[band alignment in G0W0 (on r2SCAN's bands)] HfO8Rb4Y2Zn(001) slab (space group Cmce) (remark: the crystal distorts in a learned potential): G₀W₀ ionization energy (IE) of the lowest-energy facet = 2.33 eV, G0W0 electron affinity = -2.90 eV
[r²SCAN] ThFe5 (space group P6/mmm), (0001) surface: E_surf = 2.04 J m-2
[r²SCAN] Co8Li3Si8Ti3V5(101) slab (space group Pmm2), non-spin-polarized: E_surf = 2.20 J m-2
[r²SCAN] Th7Mo2O16 (space group I4/mmm): mean atomic volume = 14.5 Å³/atom
[r2SCAN+rVV10] monoclinic GaSe2Tl (space group C2/c): calculated bandgap energy = 1.52 eV [experimental value: band gap = 1.93 eV]
[r²SCAN] Al5NiRu4 (space group P4/m): crystallographic density D_x = 7.63 g cm⁻³, energy relative to competing phases = 8 meV/atom, atomisation energy per atom = 5.53 eV/atom, DOS at the Fermi level = 0.64 per eV per atom
[r2SCAN+rVV10] Al7Te8I5 (space group P1): shear modulus = 14 GPa, Young modulus = 34 GPa
[r²SCAN] NbFeSn (space group F-43m), (110) surface: WF = 4.39 eV
[r²SCAN] CoIr3Tc6 (space group P21/m): shear modulus = 191 GPa, Young modulus = 480 GPa
[r2SCAN+rVV10] Al2As3In (space group Cmc21): total magnetic moment per atom = 0.00 μ_B/atom
[r2SCAN+U] perovskite MnO3Sm: bulk modulus B_0 = 164 GPa [experimental value: bulk modulus = 149 GPa (orthorhombic perovskite, 300 K, synchrotron powder XRD in diamond anvil cell)]
[r²SCAN] B4SiTa4 (space group Immm): mean atomic volume = 11.3 Å³/atom
[HSEsol] Hf2Ti9SbO24 (space group P2): ΔE_f = -3.17 eV/atom
[GGA-PBEsol] Mg4Pr6Pt7Y17 (space group P63mc): crystallographic density D_x = 6.94 g cm⁻³, DOS at the Fermi level = 1.14 per eV per atom
[r2SCAN+U] Mg13Ni4O18Tc (space group P4/nmm): calculated minimum direct band gap = 0.85 eV
[HSE] Mn4Po3Se (space group I-42m): calculated minimum direct band gap = 2.16 eV, calculated fundamental gap including spin–orbit effects = 1.79 eV